TaNb2Mo2Rh (I4mm), under 16 GPa pressure | r2SCAN | a-axis length 4.462 Å | c 18.66 Å | theoretical density 11.83 g cm⁻³ | average nearest-neighbor distance ⟨d_NN⟩ 2.697 Å | shortest Nb–X distance (X in the first shell) 2.677 Å | longest Nb bond length in the first coordination shell 3.163 Å
Li9NS3 (Pm-3m) | PBEsol | a-axis length 5.455 Å | theoretical density 1.766 g cm⁻³ | average nearest-neighbor distance ⟨d_NN⟩ 2.198 Å; vs observed: a = 5.525 Å (powder X-ray diffraction)
Ta2Co (I4/mcm) | r2SCAN | a-axis length 6.080 Å | c 4.965 Å | theoretical density 15.23 g cm⁻³ | average nearest-neighbor distance ⟨d_NN⟩ 2.559 Å; vs observed: a = 6.116, c = 4.969 Å (diffraction)
Cu3AlS4 (I-42m) | r2SCAN | a-axis length 5.207 Å | c 10.56 Å | theoretical density 4.011 g cm⁻³ | average nearest-neighbor distance ⟨d_NN⟩ 2.265 Å | shortest Al–X distance (X in the first shell) 2.266 Å | longest Al bond length in the first coordination shell 2.266 Å
Ru2Al3 (I4/mmm), -4.5% biaxial strain in the (110) plane | r2SCAN | a-axis length 3.052 Å | c 13.62 Å | theoretical density 7.427 g cm⁻³ | average nearest-neighbor distance ⟨d_NN⟩ 2.437 Å | shortest Ru–X distance (X in the first shell) 2.412 Å | longest Ru bond length in the first coordination shell 3.052 Å
Sn3S2Se4 (Cm) | r2SCAN+D3(BJ) | a-axis length 13.92 Å | lattice constant b 3.772 Å | c 8.971 Å | theoretical density 5.383 g cm⁻³ | average nearest-neighbor distance ⟨d_NN⟩ 2.639 Å | interaxial angle β in the conventional cell 105.4 °
KTlTe2 (I4/mcm) | HSE06 | a-axis length 8.758 Å | c 7.496 Å | theoretical density 5.761 g cm⁻³ | average nearest-neighbor distance ⟨d_NN⟩ 3.096 Å | average nearest-neighbor distance around Tl (CN = 4) 2.885 Å
CaN6 (Fddd) | r2SCAN | a-axis length 5.909 Å | lattice constant b 11.05 Å | c 11.28 Å | theoretical density 2.239 g cm⁻³ | average nearest-neighbor distance ⟨d_NN⟩ 1.364 Å; vs observed: a = 5.954, b = 11.036, c = 11.331 Å (single crystal, single-crystal X-ray diffraction, on the paper's own axes), density 2.2 g/cm³
RuGe2 (C2/m), under 15 GPa pressure | r2SCAN | a-axis length 8.819 Å | lattice constant b 2.989 Å | c 7.485 Å | theoretical density 9.484 g cm⁻³ | average nearest-neighbor distance ⟨d_NN⟩ 2.430 Å | shortest Ru–X distance (X in the first shell) 2.444 Å
Cs2TlVSe4 (I-42m), under 1 GPa pressure | r2SCAN | a-axis length 8.438 Å | c 7.674 Å | theoretical density 5.088 g cm⁻³ | average nearest-neighbor distance ⟨d_NN⟩ 2.682 Å | shortest Tl–X distance (X in the first shell) 3.042 Å | longest Tl bond length in the first coordination shell 3.042 Å
La2GeMoO8 (I-4), +1.6% biaxial strain in the (001) plane | r2SCAN | a-axis length 5.376 Å | c 11.53 Å | theoretical density 5.726 g cm⁻³ | average nearest-neighbor distance ⟨d_NN⟩ 1.903 Å | shortest Ge–X distance (X in the first shell) 1.789 Å | longest Ge bond length in the first coordination shell 1.789 Å
SnGe4SSe4 (R3m) | r2SCAN | a-axis length 3.936 Å | c 54.09 Å | theoretical density 5.198 g cm⁻³ | average nearest-neighbor distance ⟨d_NN⟩ 2.641 Å | shortest Se–X distance (X in the first shell) 2.631 Å | longest Se bond length in the first coordination shell 3.173 Å
K2CoF2Br2 (C2/m) | HSE06 | a-axis length 12.76 Å | lattice constant b 4.026 Å | c 7.451 Å | theoretical density 3.405 g cm⁻³ | average nearest-neighbor distance ⟨d_NN⟩ 2.345 Å | interaxial angle β in the conventional cell 121.4 °
1T-SnSe2 (P-3m1), +2% uniaxial deformation along [0001] | r2SCAN+D3(BJ) | a-axis length 3.820 Å | theoretical density 5.728 g cm⁻³ | average nearest-neighbor distance ⟨d_NN⟩ 2.712 Å | shortest Sn–X distance (X in the first shell) 2.712 Å | longest Sn bond length in the first coordination shell 2.712 Å | mean transverse strain ε_trans -0.149 %; vs observed: unstrained SnSe2 (P-3m1): a = 3.811, c = 6.137 Å (powder X-ray diffraction); unstrained SnSe2 (trigonal, P-3m1): density 6.01 g/cm³
beta-TaNO (P21/c), +2% biaxial strain in the (001) plane | r2SCAN | a-axis length 5.070 Å | lattice constant b 5.136 Å | c 5.129 Å | theoretical density 10.68 g cm⁻³ | average nearest-neighbor distance ⟨d_NN⟩ 2.056 Å | shortest Ta–X distance (X in the first shell) 2.048 Å; vs observed: TaNO (baddeleyite (monoclinic), P21/c): a = 4.967, b = 5.035, c = 5.183 Å (300 K, powder XRD, on the paper's own axes)
WCo (Pmma) | r2SCAN | a-axis length 4.263 Å | lattice constant b 2.641 Å | c 4.552 Å | theoretical density 15.73 g cm⁻³ | average nearest-neighbor distance ⟨d_NN⟩ 2.574 Å | shortest W–X distance (X in the first shell) 2.574 Å
ordered K0.5Na0.5AlSi (P4mm) | r2SCAN | a-axis length 4.160 Å | c 8.076 Å | theoretical density 2.046 g cm⁻³ | average nearest-neighbor distance ⟨d_NN⟩ 2.779 Å
HfZr2N (C2), +1% uniaxial deformation along [100] | r2SCAN | a-axis length 5.665 Å | lattice constant b 9.750 Å | c 5.235 Å | theoretical density 8.613 g cm⁻³ | average nearest-neighbor distance ⟨d_NN⟩ 2.251 Å | shortest Hf–X distance (X in the first shell) 2.235 Å
FrNaSe (P4/nmm) | r2SCAN | a-axis length 5.029 Å | c 8.286 Å | theoretical density 5.151 g cm⁻³ | average nearest-neighbor distance ⟨d_NN⟩ 3.239 Å | average nearest-neighbor distance around Se (CN = 4) 2.960 Å
GaAl2N3 (Imm2) | r2SCAN | a-axis length 3.122 Å | lattice constant b 9.364 Å | c 4.409 Å | theoretical density 4.270 g cm⁻³ | average nearest-neighbor distance ⟨d_NN⟩ 1.896 Å | shortest N–X distance (X in the first shell) 1.884 Å
Ca2SnTe3 (Immm) | PBEsol | a-axis length 4.460 Å | lattice constant b 6.306 Å | c 13.45 Å | theoretical density 5.107 g cm⁻³ | average nearest-neighbor distance ⟨d_NN⟩ 3.153 Å
Ni3Sn4 (C2/m), under 5 GPa pressure | r2SCAN | a-axis length 12.01 Å | lattice constant b 4.004 Å | c 5.142 Å | theoretical density 9.067 g cm⁻³ | average nearest-neighbor distance ⟨d_NN⟩ 2.552 Å | shortest Ni–X distance (X in the first shell) 2.502 Å; vs observed: Ni3Sn4 (C2/m): a = 12.214, b = 4.06, c = 5.219 Å (diffraction, on the paper's own axes); Ni3Sn4 (C2/m) at ambient pressure: density 8.65 g/cm³ (298 K)
LaInSi2 (P-3m1), -4.5% biaxial strain in the (11-20) plane | r2SCAN | a-axis length 4.226 Å | c 11.25 Å | theoretical density 5.661 g cm⁻³ | average nearest-neighbor distance ⟨d_NN⟩ 2.640 Å | shortest Si–X distance (X in the first shell) 2.386 Å | longest Si bond length in the first coordination shell 3.161 Å
TiZrTaSe6 (P3m1) | r2SCAN+rVV10 | a-axis length 3.609 Å | c 18.48 Å | theoretical density 6.321 g cm⁻³ | average nearest-neighbor distance ⟨d_NN⟩ 2.612 Å | shortest Se–X distance (X in the first shell) 2.562 Å | longest Se bond length in the first coordination shell 2.660 Å
CrB-type YGe, -2.4% uniaxial deformation along [100] | r2SCAN | a-axis length 4.177 Å | lattice constant b 10.77 Å | c 4.007 Å | theoretical density 5.952 g cm⁻³ | average nearest-neighbor distance ⟨d_NN⟩ 2.833 Å | shortest Ge–X distance (X in the first shell) 2.715 Å; vs observed: YGe (Cmcm): a = 4.262, b = 10.694, c = 3.941 Å (powder, diffraction, on the paper's own axes)
Al3PSb2 (P3m1) | r2SCAN | a-axis length 4.201 Å | c 10.33 Å | theoretical density 3.740 g cm⁻³ | average nearest-neighbor distance ⟨d_NN⟩ 2.519 Å
linzhiite (FeSi2), under biaxial strain of -2.4% in the (001) plane | r2SCAN | a-axis length 2.615 Å | c 5.161 Å | theoretical density 5.269 g cm⁻³ | average nearest-neighbor distance ⟨d_NN⟩ 2.327 Å | shortest Fe–X distance (X in the first shell) 2.327 Å | longest Fe bond length in the first coordination shell 2.327 Å; vs observed: unstrained FeSi2 (ferdisilicite, tetragonal, P4/mmm): density 5.05 g/cm³ (X-ray density); unstrained FeSi2 (tetragonal, P4/mmm): a = 2.684, c = 5.128 Å
ZnSe (R3m) | r2SCAN | a-axis length 4.002 Å | c 29.52 Å | theoretical density 5.269 g cm⁻³ | average nearest-neighbor distance ⟨d_NN⟩ 2.453 Å; vs observed: ZnSe (F-43m): density 5.26 g/cm³ (theoretical density)
Sn2Si7C (R3m), under biaxial strain of +1.5% in the (0001) plane | r2SCAN | a-axis length 3.924 Å | c 47.51 Å | theoretical density 3.507 g cm⁻³ | average nearest-neighbor distance ⟨d_NN⟩ 2.284 Å | shortest Si–X distance (X in the first shell) 1.899 Å | longest Si bond length in the first coordination shell 2.620 Å
ScAlCO (P6_3mc), +0.8% uniaxial deformation along [1-100] | r2SCAN | a-axis length 3.266 Å | c 10.18 Å | theoretical density 3.547 g cm⁻³ | average nearest-neighbor distance ⟨d_NN⟩ 1.950 Å | shortest C–X distance (X in the first shell) 2.039 Å | longest C bond length in the first coordination shell 2.048 Å
SnS (Cmc2_1), under 1 GPa pressure | r2SCAN+rVV10 | a-axis length 3.979 Å | lattice constant b 11.33 Å | c 4.242 Å | theoretical density 5.236 g cm⁻³ | average nearest-neighbor distance ⟨d_NN⟩ 2.601 Å | shortest Sn–X distance (X in the first shell) 2.601 Å; vs observed: SnS (Pnma) at ambient pressure: density 5.08 g/cm³ (288 to 298 K)
CoNiGe2 (Pmc2_1) | r2SCAN | a-axis length 3.393 Å | lattice constant b 5.903 Å | c 5.224 Å | theoretical density 8.343 g cm⁻³ | average nearest-neighbor distance ⟨d_NN⟩ 2.318 Å